First-principles data

K₂Se₂ (P6̄2m) was studied in r2SCAN+rVV10 (remark: with most of the surface rearranged), where its weighted surface energy γ̄ (Wulff shape) equals 0.32 J m-2, its fraction of the Wulff shape covered by the predominant {hkl} family equals 48 %, its flatness of the equilibrium crystal shape equals 1, its degree of elongation of the equilibrium particle shape equals 1.02, its equilibrium morphology sphericity equals 0.94 and its formation energy at a particle size of 5 nm equals -1.025 eV/atom.

Within r2SCAN, MgCdS2 (P-4m2) is found to have a cell volume per atom of 24.0 Å³/atom.

Sc₈Ag₄Ga₃Sn(110) (Pm3̄m) was studied in PBEsol, where its surface energy equals 1.31 J m-2.

NaPaO₃(011̄2) (R3c) was studied in r2SCAN+rVV10 (remark: may be polar), where its surface energy equals 1.45 J m-2.

Within r2SCAN, CaAl₂SiO₆(110) (C2) is found to have a surface energy of 1.09 J m-2.

CsScTe₂(110) (I4/mcm) was studied in r2SCAN (remark: may be polar), where its surface energy equals 0.58 J m-2.

YBiTe (P4/nmm) was studied in r2SCAN, where its bulk modulus B equals 60 GPa.

L12 Cu₃Al was studied in r2SCAN, where its formation energy per atom equals -0.19 eV/atom. As measured, Cu3Al (phase not stated) has a formation enthalpy of -16.8 kcal/mol, or -0.182 eV/atom (298 K).

BaPtSi (P213) was studied in PBEsol, where its bulk modulus B equals 82 GPa.

Within r2SCAN, Pb2Pr2O7 (Fd-3m) (remark: 4f moments left out) is found to have a magnetization M of 0.00 μB per atom.

Within HSE06, Ca₂(CN₂)F₂ (P3̄m1) is found to have a calculated band-gap energy of 5.44 eV.

CsIO₃ (R3m) was studied in r2SCAN, where its calculated band-gap energy equals 3.51 eV. When it is measured, the band gap is 4.2 eV (powder).

Within r2SCAN, ZrCu₂Ge₂ (I4/mmm) is found to have a calculated density of 7.84 g/cc, a decomposition energy ΔEd (compound minus competing phases) of 86 meV atom⁻¹, a cohesion energy of 4.57 eV/atom and a Fermi-level density of states of 0.31 per eV per atom.

Within r2SCAN+U, Ni₇FeGe₈Te₈O₄₈ (P3̄) is found to have a cell volume per atom of 10.6 Å³/atom.

Al₃O₄ (P2₁/m) was studied in r2SCAN+rVV10 (remark: with most of the surface rearranged), where its fraction of the Wulff shape covered by the predominant {hkl} family equals 70 % and its flatness of the equilibrium crystal shape equals 3.8.

Ti₄Ta₂C₅ (C2/m) was studied in r2SCAN, where its modulus of rigidity (G) equals 170 GPa and its E-modulus equals 409 GPa.